{"formula": "Y3ZrC2H4", "sg": "P-3m1", "xc": "PBEsol, at 300 K with vibrations", "V(300 K) from PBEsol including phonons [Å3/atom]": 12.78}
{"formula": "CsNi2Te3 (cesium nickel telluride)", "sg": "#164", "xc": "r2SCAN+rVV10", "ρ [g cm⁻³]": 5.77, "E_hull (compound itself excluded from the hull) [meV atom⁻¹]": 44, "energy of cohesion [eV atom⁻¹]": 3.48}
{"formula": "sillimanite (Al2SiO5)", "xc": "HSE06 hybrid DFT", "theoretical smallest direct band-gap energy Eg,dir [eV]": 7.24, "ρ [g cm⁻³]": 3.24, "E_hull (compound itself excluded from the hull) [meV atom⁻¹]": 9, "experiment": "band gap = 9.1 eV (single crystal, XPS valence edge plus core-level electron energy loss onset), density = 3.247 g/cm³ (sillimanite, theoretical density)"}
{"formula": "Cs2NaBiCl6 (cesium sodium bismuth chloride)", "sg": "#164", "xc": "r2SCAN+rVV10", "remark": "without LO-TO splitting", "highest phonon wavenumber at q = 0 (without LO–TO splitting) [cm^-1]": 262, "experiment": "Cs2NaBiCl6 (Fm-3m): highest zone-centre phonon = 286 cm⁻¹ (film, Raman)"}
{"formula": "ScAuGe (scandium gold germanide)", "sg": "#216", "case": "element: Au", "xc": "PBEsol, harmonic", "PBEsol rms displacement of Au along one axis at 298 K [Å]": 0.082}
{"formula": "C4H7N5", "sg": "Cm", "xc": "HSE06+D3", "average volume per atom [Å3/atom]": 9.1}
{"formula": "intermetallic YCu3Ga2", "sg": "#65", "xc": "r2SCAN meta-GGA", "resistivity ρ at 300 K [uOhm cm]": 12.3}
{"formula": "Pd3TlH (palladium thallium hydride)", "sg": "#221", "xc": "r2SCAN meta-GGA", "magnetic moment [μB per atom]": 0.00}